C22H42 (P-1): calculated and measured properties

Volume
- calculated, r2SCAN+rVV10: 7.42 Å³/atom
- measured: 7.97 Å³/atom (173 K, diffraction)